As measured, SnO (P4/nmm) has a volume of 17.46 Å³/atom (diffraction). We ran optB88-vdW on alpha-SnO in P4/nmm and found that its volume is 20 Å³ per atom.